Simulation summary

anti-La2O3-type Mg3Sb2, -1.6% uniaxial deformation along [0001]; LDA; cell volume per atom: 25 Å3/atom; vs experiment: unstrained Mg3Sb2 (P-3m1): volume 26.18 Å³/atom (diffraction)
Zn2CaP2 [P-3m1]; PBEsol; electron band mass: 0.32 m_e
NbTaAg2O6 [R-3]; MACE-MPA-0 (machine-learned potential); shear modulus (VRH average): 69.82 GPa; polycrystalline Young's modulus (Hill): 183.5 GPa; C11: 267.1 GPa; C12: 100.2 GPa; C13: 123.4 GPa; C33: 250.1 GPa
GeSi6C7 [R3m]; r2SCAN; electron band mass: 0.41 m_e
MnMgSe2 [P-4m2], under an applied pressure of 0.5 GPa; SevenNet-l3i5 (machine-learned potential); cell volume per atom: 26 Å3/atom
Al2AsSb [P3m1]; PBEsol; bulk modulus K: 61 GPa
ScAlO3 [R32], at 2 GPa; PBEsol; relative volume change: -0.930 %
TiMg4N4 [P-43m]; PBEsol (remark: without LO-TO splitting); ω_max(Γ): 625 cm^-1
PZT 50/50 [Pmm2], +1.5% biaxial strain parallel to (010); r2SCAN; strain energy per atom: 2.983 meV per atom; average in-plane stress (tensile positive): 2.632 GPa
ZrTiSi2 [Pmc21], -2% uniaxial strain along [100]; CHGNet 0.3.0 (machine-learned potential); strain energy per atom: 1.534 meV per atom; σ_uniaxial (tensile > 0): -1.619 GPa
Ba2PCl [R-3m], -0.8% uniaxial deformation along [11-20]; HSE06@PBE; theoretical electronic band gap: 1.8 eV
In2GaAs2Sb [I4mm]; PBE; a-axis length: 4.124 Å; lattice constant c: 17.22 Å; calculated density: 6.476 g/cm³; nearest-neighbor distance averaged over all atoms: 2.771 Å
In [P6/mmm]; PET-OMAD-S (machine-learned potential); highest Gamma-point phonon wavenumber of the calculated cell: 121.9 cm^-1
Al2PSb [R3m], under an applied pressure of 2 GPa; PBEsol; relative volume change: -2.833 %
GaBNSb [P3m1], +5.4% shear, axes [11-20] and [1-100]; PBEsol; nearest-neighbor distance averaged over all atoms: 1.846 Å; shortest B nearest-neighbour distance: 1.551 Å; longest B bond length in the first coordination shell: 1.551 Å
BiLi6SbO8 [P2]; MACE-MPA-0 (machine-learned potential); lowest optical-branch frequency at the BZ center (negative for an imaginary mode): 98.50 cm^-1
MgCd5S3Se3 [P3m1]; PBEsol; cell volume per atom: 26 Å3/atom
TaAlSn2O6 [P4/mmm]; mBJ; hole effective mass (harmonic mean over directions): 0.448 m_e
Mo3Hf3C2N4 [P-3m1]; SevenNet-0 (machine-learned potential); cell volume per atom: 11 Å3/atom
27R-SiC [R3m], -0.75% uniaxial strain along [1-100]; PBE; cell volume per atom: 10 Å3/atom; vs experiment: unstrained SiC (27-layer polytype, R3m): volume 10.34 Å³/atom (diffraction)
MoHfN2 [P-6m2], +2% biaxial (0001) strain at constant perpendicular cell length; PBE; average DOS within approximately ±0.2 eV of the Fermi level: 0.671 states/eV per atom; strain energy per atom: 16.62 meV per atom; average in-plane stress (tensile positive): 11.94 GPa
Fe2AsO5 [C2/c]; PBE+U; a-axis length: 7.971 Å; lattice constant b: 7.936 Å; lattice constant c: 7.390 Å; conventional-cell β: 121.0 °
SrCaLi2H6 [P4/mmm]; PBEsol; ΔE_f: -0.5 eV per atom
hafnium oxysulfide [P213]; PBE0@PBE; theoretical minimum direct band gap: 5.579 eV